* zircon-type BiVO₄: DFT-r2SCAN κ_lat along the a axis at 300 K from the phonon Boltzmann equation in r2SCAN 1.60 W m⁻¹ K⁻¹, component of the lattice thermal conductivity tensor along b at 300 K (DFT-r2SCAN, BTE) 1.60 W m⁻¹ K⁻¹, lattice thermal conductivity along [001] at 300 K obtained by solving the BTE with r2SCAN force constants 2.50 W m⁻¹ K⁻¹, κ-weighted median phonon MFP (r2SCAN, BTE, 300 K) 3.9 nm, direction-averaged phonon thermal conductivity of the isotopically pure crystal at 300 K from the Boltzmann transport equation with r2SCAN 1.90 W m⁻¹ K⁻¹, four-phonon (4ph) share of scattering among the phonons responsible for heat transport at 300 K from the Peierls–Boltzmann equation in r2SCAN 17.8 %; vs lab value: BiVO4 (C2/c): thermal conductivity = 1.74 W/(m K) (polycrystal, 96% dense, 295 K, laser flash diffusivity with DSC heat capacity)
* Ca₂Ni₃O₈ in C2/m: Boltzmann equation in r²SCAN+rVV10 r2SCAN BTE coherent share of κ_lat at 300 K 1.21 %, lattice thermal conductivity anisotropy ratio κ_max/κ_min at 300 K (BTE, r2SCAN) 1.57, lattice thermal conductivity along the least conductive direction at 300 K (dispersion-corrected r2SCAN) 15.16 W m⁻¹ K⁻¹, mean relative phonon linewidth at 300 K (BTE, r2SCAN) 0.65 %, average lattice thermal conductivity at 300 K from the Boltzmann transport equation with r2SCAN 20.09 W m⁻¹ K⁻¹
* CuGe2As3 in Cc, compare: mixture: LDA against the same mixture relaxed again energy above the competing phase assemblage in the local-density approximation 1 meV atom⁻¹
* Cs₂NaVO₄ in P2₁/m: r²SCAN+rVV10 formation energy -2.43 eV per atom
* Sc₄SiS₂ in Cmcm, (023) face: DFT-r2SCAN work function Φ 3.14 eV
* CdInAlSe₄ in I4̄: Boltzmann equation in r²SCAN+rVV10 r2SCAN BTE coherent share of κ_lat at 300 K 1.45 %, lattice thermal conductivity anisotropy ratio κ_max/κ_min at 300 K (BTE, r2SCAN) 1.25, lattice thermal conductivity along the least conductive direction at 300 K (BTE, r2SCAN) 3.83 W m⁻¹ K⁻¹, mean relative phonon linewidth at 300 K (BTE, r2SCAN) 1.35 %, isotropically averaged lattice contribution to the thermal conductivity at 300 K (vdW-corrected r2SCAN) 4.16 W m⁻¹ K⁻¹
* Y2MgTe4 in Fd-3m: r²SCAN, Reuss's bound at 300 K BR (300 K, r2SCAN) 42.0 GPa
* Ag₄Mn₃O₈ in R32: r²SCAN+U (remark: without LO-TO splitting) highest-frequency Γ mode without LO–TO splitting 629 1/cm
* CaCu₂In in Pmma: DFT-r2SCAN ωp,mid/ωp,max (principal values) 0.77, α_sol (flat surface) 29 %, daylight transmittance at a film thickness of 200 nm 0.00 %, negative of the ratio of the real to the imaginary part of the permittivity at 555 nm 0.83, optical reflectivity at a wavelength of 555 nm 65 %, ΔR between polarizations at 555 nm 13 points
* MgSnSb2 in I-42d: G0W0 from HSE06 with spin-orbit coupling E_inv (G0W0, negative for inverted bands) 1.01 eV, class margin from G₀W₀ quasiparticle energies 1.01 eV
* Ti₂CN in R3̄m: r²SCAN, for the best-conducting or the mean polarisation (remark: above a zero of ε1 at 1.73 eV that is too damped to count) lowest plasmon energy (best-conducting or mean polarization) 12.29 eV
* YInSe₂ in R3̄m, (0001) face: r²SCAN+rVV10 (remark: may be polar) surface energy σ 0.67 J/m²
* TiSnO₄ in I4₁/amd: DFT-r2SCAN mean atomic volume 12.3 A^3/atom
* double perovskite Sr₂MgUO₆: DFT-HSE06 calculated energy band gap 4.04 eV
* Ag₂HgSnTe₃S in Cm: r²SCAN+rVV10 modulus of rigidity (G) 13 GPa, modulus of elasticity 34 GPa
* TlAlSiO4 in P21/c: Boltzmann equation in the hybrid HSE06 HSE06 average phonon linewidth-to-frequency ratio at 300 K 23.3 %